Calculated properties

compound & symmetry & case & functional & remark & result & experiment \\
\hline
KLiZrF6 & P312 & - & LDA & - & average high-frequency dielectric constant 2.040; direction-averaged n(0) 1.428; optical anisotropy Δn (n$_{e}$ − n$_{o}$) -0.034; lowest q = 0 optical phonon frequency ν$_{opt}$ (minus sign if imaginary) 84.56 cm⁻¹ & - \\
Cs$_{2}$PoI$_{6}$ & I4/m & +3% biaxial strain in the (001) plane & GGA-PBEsol & - & average high-frequency dielectric constant 5.337; direction-averaged n(0) 2.310; optical anisotropy Δn (n$_{e}$ − n$_{o}$) 0.026 & - \\
Sr$_{6}$Te$_{5}$Se & C2/m & - & GGA-PBEsol & - & average high-frequency dielectric constant 6.101; direction-averaged n(0) 2.470 & - \\
MgCd4S2Se3 & R3m & on the lattice of MgZn4S2Se3 & GGA-PBEsol & doubtful & average high-frequency dielectric constant 6.649; direction-averaged n(0) 2.579 & - \\
Cs3RbHFBr2 & Pm & - & EV93 & - & average high-frequency dielectric constant 2.502; direction-averaged n(0) 1.582 & - \\
CaMg$_{2}$CdO$_{4}$ & Cmmm & +1.5% biaxial strain in the (001) plane & GGA-PBEsol & - & average high-frequency dielectric constant 4.136; direction-averaged n(0) 2.034 & - \\
Ca$_{2}$Bi$_{2}$AlBO$_{8}$ & Cm & - & GGA-PBEsol & - & average high-frequency dielectric constant 4.496; direction-averaged n(0) 2.120 & - \\
ZnTe & P42/mnm & - & r²SCAN & - & average high-frequency dielectric constant 7.318; average lattice thermal conductivity at 300 K 6.050 W m-1 K-1; κ$_{L}$ perpendicular to c at 300 K 5.215 W m-1 K-1; κ$_{ph}$ ∥ c at 300 K 7.719 W m-1 K-1; κ$_{l}$,avg (300 K, no isotope scattering) 6.211 W m-1 K-1; direction-averaged n(0) 2.705 & ZnTe (F-43m): electronic permittivity = 7.28, thermal conductivity = 0.18 W/(cm K) (300 K, lattice part), thermal conductivity = 18 W/(m K) (300 K); ZnTe (cubic, point group -43m, F-43m): refractive index = 3.06 (single crystal, at 589 nm) \\